At the DFT-PBEsol level, Cu3Ni2AgIn2 (R3m, No. 160) shows a volume of 13.9 Å³/atom. According to DFT-PBEsol, GdOH (R-3m) has an elastic constant C44 of 53.92 GPa, a largest spin moment on one atom of 6.776 μB, a Poisson's ratio (Hill average) of 0.278, a longitudinal speed of sound in a polycrystal of 5.013 km/s, a transverse speed of sound in a polycrystal of 2.779 km/s and an elastic Debye temperature of 392.4 K. At the DFT-r2SCAN level, CdPb4SeTe4 (Imm2, No. 44) shows a shear modulus (Hill average) of 18.82 GPa, a Young's modulus (Hill average) of 46.74 GPa, a Poisson's ratio (Hill average) of 0.242, a longitudinal speed of sound in a polycrystal of 2.703 km/s and a transverse speed of sound in a polycrystal of 1.577 km/s. According to DFT-r2SCAN, HgZnO2 (R-3m) (-2.4% biaxial strain in the (10-10) plane, other dimensions held) (remark: doubtful) has a hole mass (harmonic mean over directions) of 1.214 m_e. According to DFT-r2SCAN, inverse Heusler Mn2CoGe (F-43m, No. 216) (+3.6% axial strain in the [110] direction) has a density of states within about 0.2 eV of the Fermi level of 0.707 states/eV per atom, a mean Fermi velocity of 3.310 10⁵ m/s, a spin polarisation near the Fermi level of -30.04 % and a largest spin moment on one atom of 3.125 μB. At the MS1 level, ZnSbAs (P213, No. 198) (under 1 GPa) shows a volume of 21.3 Å³/atom. At the DFT-HSE06 level, MgHg2Zn3Se6 (Pmm2, No. 25) (under 2 GPa) shows a calculated smallest direct gap of 1.430 eV. According to DFT (LDA), Zr2Ag2Mg3Sn (Fmmm, No. 69) (in the unit cell of Zr2Ag2In3Sn) has a density of states within about 0.2 eV of the Fermi level of 0.662 states/eV per atom. At the DFT-r2SCAN level, NiVO4 (C2/m, No. 12) (+1.5% axial strain in the [010] direction) shows a lattice constant a of 11.48 Å, a lattice constant b of 3.727 Å, a lattice constant c of 6.436 Å, a density of 4.384 g/cm³, a mean distance to the nearest neighbour of 1.763 Å and a shortest distance from V to its first shell of neighbours of 1.625 Å. According to rSCAN, WCu3 (Fm-3m) has a density of states within about 0.2 eV of the Fermi level of 0.574 states/eV per atom and a mean Fermi velocity of 3.575 10⁵ m/s. At the rev-vdW-DF2 level, CaMnCl4 (P2/m, No. 10) shows a magnetic moment of 0.83 μB/atom. At the DFT-PBEsol level, KNiSbBr2Cl4 (C2) shows a transverse speed of sound in a polycrystal of 1.017 km/s and an elastic Debye temperature of 111.1 K. At the PET-OMat-S (machine-learned potential) level, Pt2Ni2AgRu3 (P1, No. 1) shows a bulk modulus of 216 GPa. According to MACE-MPA-0 (machine-learned potential), LaMnTiGe2 (I-4m2) has a shear modulus (Hill average) of 48.37 GPa, a Young's modulus (Hill average) of 121.9 GPa, an elastic constant C11 of 132.9 GPa, an elastic constant C12 of 53.42 GPa, an elastic constant C13 of 64.58 GPa and an elastic constant C33 of 132.6 GPa. According to revTPSS, ordered Mg0.25Cd0.5Hg0.25S (I-42m, No. 121) has a hole mass (harmonic mean over directions) of 0.470 m_e and a median energy of the optical transitions of 5.662 eV. At the WC level, MgTi3Ir4 (R-3m, No. 166) shows a density of states within about 0.2 eV of the Fermi level of 1.188 states/eV per atom. According to rVV10, YPdAl5 (P4/mmm, No. 123) (+1% axial strain in the [100] direction) has a volume of 18.7 Å³/atom. At the DFT-r2SCAN level, a free-standing 2D crystal of InSe (uniaxially strained by +0.8% along a shortest lattice vector) shows an ionization potential of 6.20 eV. Experimentally, Cu2GeSe3 (monoclinic) at ambient pressure has a band gap of 0.78 eV. According to DFT-PBEsol, Cu2GeSe3 (Fdd2, No. 43) (under 2 GPa) has a calculated band gap of 0.00 eV. Measurements on Rb (Im-3m) find a band gap of 0 eV (a metal, no gap). At the DFT (LDA) level, body-centered cubic Rb shows a calculated band gap of 0.00 eV. At the r2SCAN+rVV10 level, HfCo3B2 (P6/mmm, No. 191) (in the unit cell of VCo3B2) shows a density of states within about 0.2 eV of the Fermi level of 0.402 states/eV per atom, a spin polarisation near the Fermi level of 7.04 % and a largest spin moment on one atom of 0.059 μB. At the TASK level, HfO2 (Pmn21, No. 31) (+3.38% shear deformation between [100] and [010]) shows an electron effective mass of 1.09 m_e. Experimentally, unstrained ScCuO2 (phase not stated) has an optical gap of 3.3 eV. At the DFT-HSE06 level, hexagonal delafossite ScCuO2 (under uniaxial strain of +1.5% in the [0001] direction, other dimensions fixed) shows a calculated band gap of 3.74 eV. At the DFT-r2SCAN level, ZnSc4As4S (R3m, No. 160) (-1.5% axial strain in the [11-20] direction) shows a volume of 26.6 Å³/atom. At the DFT-r2SCAN level, WMo2TaO8 (P2/m, No. 10) (+1.12% shear deformation between [100] and [001]) shows a density of states within about 0.4 eV of the Fermi level of 0.423 states/eV per atom, an energy relative to the unstrained cell of 1.370 meV/atom and a shear stress of 3.508 GPa. At the PET-OMat-S (machine-learned potential) level, Ag2CuSn (P4/mmm, No. 123) (remark: without LO-TO splitting) shows a highest zone-center phonon of 151 cm-1. At the PBEsol+SOC level, FePt2Zn (P4/mmm) shows a magnetic moment of 0.85 μB/atom. At the LAK level, BiCrI6 (C2) shows an electron effective mass of 1.38 m_e. In the lab, PtTi (Pm-3m) shows a volume of 16.26 Å³/atom (diffraction). At the EAM (force field) level, PtTi (R-3m, No. 166) shows a volume of 16.0 Å³/atom. At the DFT-HSE06 level, MnRhCoGe (F-43m) shows a density of states within about 0.2 eV of the Fermi level of 0.284 states/eV per atom, a spin polarisation near the Fermi level of 27.59 %, a shear modulus (Hill average) of 76.60 GPa, a Young's modulus (Hill average) of 198.4 GPa, an elastic constant C11 of 225.7 GPa and an elastic constant C12 of 128.8 GPa. According to DFT-HSE06, CsCN (Pmmn, No. 59) has a volume of 31.9 Å³/atom. According to PET-OMat-S (machine-learned potential), Sc2OsPd (P4/mmm, No. 123) has a shear modulus (Hill average) of 57.87 GPa, a Young's modulus (Hill average) of 150.7 GPa, an elastic constant C11 of 225.5 GPa, an elastic constant C12 of 77.35 GPa, an elastic constant C13 of 90.25 GPa and an elastic constant C33 of 178.3 GPa.